At the PBEsol level, Ti3MoN2 [Imm2, #44] shows a formation enthalpy of -1.2 eV/atom.

At the PBE+D3(BJ) level, In9Al2GaAs12 [Cm, #8] (remark: doubtful: the cell isn't fully relaxed) shows a formation enthalpy of -0.2 eV/atom.

According to PBEsol, HgMgSeTe [R3m] (remark: doubtful: it includes the strain energy of another functional's geometry) has a formation enthalpy of -0.6 eV/atom.

At the r2SCAN level, AlIn2GaP3As [Cm, #8] (remark: doubtful: it includes the strain energy of another functional's geometry) shows a formation enthalpy of -0.5 eV/atom.

At the MACE-MPA-0 (machine-learned potential) level, L12 Fe3Ga shows a formation enthalpy of -0.1 eV/atom.

At the rVV10 level, ordered Sn0.5Ge0.5S2 [I4_1/a, #88] shows a formation enthalpy of -0.4 eV/atom.

At the PBEsol level, AlCo3 [Pm-3m, #221] shows a formation enthalpy of -0.2 eV/atom.

According to PBE+D3(BJ), a 2D sheet of 3R-molybdenum disulphide [R3m, #160] (1-layer) has a formation enthalpy of -0.9 eV/atom.

At the revPBE level, VMoCoNi3 [C2, #5] shows a formation enthalpy of -0.1 eV/atom.

At the r2SCAN+rVV10 level, titanium monosilicide [Cmmm, #65] (remark: doubtful: it includes the strain energy of another functional's geometry) shows a formation enthalpy of -0.6 eV/atom. Measurements on TiSi (Pnma) find a formation enthalpy of -143 kJ/mol (mass spectrometry).

According to vdW-DF-C09, CoNi2Si6 [Immm, #71] (remark: doubtful: it includes the strain energy of another functional's geometry) has a formation enthalpy of -0.4 eV/atom.

At the MACE-MPA-0 (machine-learned potential) level, ordered Ge0.75Si0.25 [C2/m, #12] shows a formation enthalpy of 0.0 eV/atom.

According to PBE, KNiFeAs2 [I-4m2, #119] has a formation enthalpy of -0.4 eV/atom.

According to PBE, CdMgMoWO8 [P2, #3] has a formation enthalpy of -2.1 eV/atom.

According to LDA, Ga3Al2As2P3 [Cm, #8] has a formation enthalpy of -0.4 eV/atom.

At the LAK level, Cs2Rb2Au7Sn2 [R3m, #160] (remark: doubtful: it includes the strain energy of another functional's geometry) shows a formation enthalpy of -0.5 eV/atom.